At the LDA level, HfW₃Mo₂N₆ in C2/m, monoclinic (P = 4 GPa) shows a cell volume per atom of 9.9 Å³ per atom.
According to PET-OMat-S (machine-learned potential), Pb₃ZnS₄ in R-3m, rhombohedral has a ΔE_f of -0.49 eV atom⁻¹.
At the rev-vdW-DF2 level, WNbS₄ in P-6m2, hexagonal (remark: doubtful: it includes the strain energy of another functional's geometry) shows a ΔE_f of -1.05 eV atom⁻¹.
At the PBE level, L12 PtNi₃ in Pm-3m, cubic (constrained to the MnNi₃ lattice) shows an average nearest-neighbor distance of 2.521 Å and a ⟨d_NN⟩ (Pt site, 12-fold coordination) of 2.521 Å.
At the r²SCAN level, MnCo₆Pt in P4/mmm, tetragonal shows a calculated band gap E_g of 0.00 eV.
At the PBE level, Tb₂MnS₄ in Cmc2₁, orthorhombic shows a cell volume per atom of 21.7 Å³ per atom.
At the PET-MAD-S 1.6 (machine-learned potential) level, LiNiO6Cl in P312 (+1% biaxial strain in the (11-20) plane) shows a strain energy per atom of 1.109 meV per atom and an average of the two in-plane principal stresses (tension taken as positive) of 1.848 GPa.
According to SevenNet-0 (machine-learned potential), RbNb₂O₅ in Cmmm, orthorhombic has a max. Γ phonon freq. (computed cell) of 431.8 cm-1.
According to MACE-MPA-0+D3(BJ) (machine-learned potential), ScBiO2Te in I4mm has a compression modulus of 92 GPa.
At the PBE level, Ta₂NbPO₁₀ in Amm2, orthorhombic shows a cell volume per atom of 15.6 Å³ per atom.
According to r2SCAN+SOC, LaRu3Si2 in P6/mmm (-3% uniaxial strain along [0001]) (remark: doubtful: it relaxed to a cell whose proportions differ from the given one's by over 8%) has an electronic DOS in a window of about ±0.2 eV centered on the Fermi energy of 0.309 states/eV per atom, a strain energy per atom of 12.86 meV per atom and a longitudinal stress in uniaxial tension (+) or compression (−) of -8.269 GPa.
According to PET-OMat-S (machine-learned potential), Cu2PI in R-3m has an elastic tensor component C44 of 14.20 GPa, a Poisson's ratio (Hill) of 0.352, a polycrystalline longitudinal sound velocity of 3.669 km s⁻¹, a shear sound speed (polycrystalline) of 1.753 km s⁻¹ and a Debye temperature from elastic wave velocities of 222.7 K.
According to SevenNet-0 (machine-learned potential), paraelectric LiNbO3 in R-3c (-4.5% biaxial strain in the (0001) plane) has a strain energy per atom of 35.96 meV per atom and an average of the two in-plane principal stresses (tension taken as positive) of -12.24 GPa.
At the PBE0@PBE level, ordered Mg₀.₂₅Cd₀.₂₅Zn₀.₅O in Pm, monoclinic shows a calculated min. direct gap of 3.131 eV.
At the PET-OMat-S (machine-learned potential) level, zinc blende HgSe shows a cell volume per atom of 30.8 Å³ per atom. When HgSe (F-43m) is measured, the volume is 28.07 Å³/atom (diffraction).
At the r2SCAN+D3(BJ) level, AuO₂F₆ in P-1, triclinic (under biaxial strain of +4.5% in the (001) plane) shows a cell volume per atom of 12.7 Å³ per atom. In experiments on unstrained AuO2F6 (P-1), the volume is 13.27 Å³/atom (diffraction).
At the PBEsol level, ordered Sn₀.₁Si₀.₄Ge₀.₅ in Cm, monoclinic ([001] axis strained uniaxially by +1.6%) shows a maximum distance from Ge to its first-shell neighbors of 2.647 Å and a mean transverse strain ε_trans of -0.266 %.
According to PBEsol, SnSi₂Ge₃ in P3m1, trigonal (P = 3 GPa) has a unit-cell edge length a of 3.990 Å, a c lattice constant of 9.835 Å, a D_calc of 4.811 g/cm³, an average nearest-neighbor distance of 2.400 Å, a distance from germanium to the closest atom in its first coordination shell of 2.352 Å and a maximum distance from Ge to its first-shell neighbors of 2.601 Å.
At the PBE+D3(BJ) level, MoSSe in P-6m2, hexagonal shows a G_VRH of 43.67 GPa, a polycrystalline Young's modulus (Hill) of 105.0 GPa, an elastic tensor component C11 of 208.5 GPa, an elastic tensor component C12 of 47.22 GPa and an elastic tensor component C13 of 11.84 GPa.
At the PBE level, Tm₂Ni₃Ge₅ in Ibam, orthorhombic shows a unit-cell edge length a of 9.740 Å, a unit-cell parameter b of 11.50 Å and a c lattice constant of 5.859 Å.
At the MACE-MPA-0 (machine-learned potential) level, Al₆C₃P₂ in R-3m, rhombohedral shows a ΔE_f of -0.20 eV atom⁻¹.
At the r²SCAN level, wurtzite CdTe in P63mc shows a D_calc of 5.647 g/cm³, an average nearest-neighbor distance of 2.840 Å, a unit-cell edge length a of 4.632 Å, a c lattice constant of 7.597 Å and a minimum nearest-neighbour distance for Cd of 2.840 Å. As measured, it has a density of 5.9 g/cm³ (wurtzite, 300 K) and a = 4.57, c = 7.47 Å.
According to rev-vdW-DF2, PbSiSe3 in R3m (-0.8% biaxial strain in the (0001) plane) has an electronic DOS in a window of about ±0.2 eV centered on the Fermi energy of 0.214 states/eV per atom, a strain energy per atom of 1.046 meV per atom and an average of the two in-plane principal stresses (tension taken as positive) of -0.860 GPa.
According to PBE, Ta2Nb3N5 in P-6m2 (-2.25% biaxial strain in the (0001) plane, other dimensions held) has an average nearest-neighbor distance of 2.204 Å, a distance from niobium to the closest atom in its first coordination shell of 2.206 Å and a maximum distance from Nb to its first-shell neighbors of 2.213 Å.